[DFT-LDA] Cs2CaCdBr6 (Fm-3m): theoretical E_g = 2.39 eV
[hybrid DFT (HSE06)] CaPb3F8 (Pm-3m): theoretical E_g = 5.79 eV
[rev-vdW-DF2] Sc₃AlO (No. 194): theoretical E_g = 0.00 eV
[rVV10] HfSeTe (No. 156), at 1.5 GPa: theoretical E_g = 0.00 eV
[hybrid DFT (HSE06)] ordered Sn₀.₂₅Si₀.₇₅O₂ (No. 1): theoretical E_g = 5.72 eV
[hybrid DFT (HSE06)] InAl3P2As2 (Cmm2): theoretical E_g = 1.99 eV
[DFT-LDA] ordered GeTe₀.₅Se₁.₅ (No. 164): theoretical E_g = 0.00 eV
[r2SCAN0] ordered In₀.₄Ga₀.₆N (No. 44): theoretical E_g = 2.58 eV; vs observed: In0.4Ga0.6N (alloy, P63mc): band gap = 2.05 eV (film, optical transmission)
[DFT (r2SCAN)] Sb₂CrO₂S₃ (No. 139): theoretical E_g = 0.00 eV
[optB86b-vdW] Ca₃N₂ (No. 12): theoretical E_g = 1.51 eV; vs observed: Ca3N2 (α, anti-bixbyite, Ia-3): band gap = 1.55 eV
[PBE0] SrCaAl₂Si₂O₈F₂ (No. 5), -2.25% biaxial strain in the (010) plane, other dimensions held: theoretical E_g = 8.24 eV
[hybrid DFT (HSE06)] Na₂Ag₂TiSe₄ (No. 21): theoretical E_g = 1.84 eV
[hybrid DFT (HSE06)] AuCu₂In (No. 123), on the lattice of AuAg2In: theoretical E_g = 0.00 eV
[DFT-LDA] Fe3Ge (Fm-3m), +2% biaxial strain in the (110) plane: theoretical E_g = 0.00 eV
[DFT (r2SCAN)] ScMnGe (No. 189): theoretical E_g = 0.00 eV
[r2SCAN+rVV10] LaNiAl₄Ge₂ (No. 166), +1% biaxial strain in the (0001) plane: theoretical E_g = 0.00 eV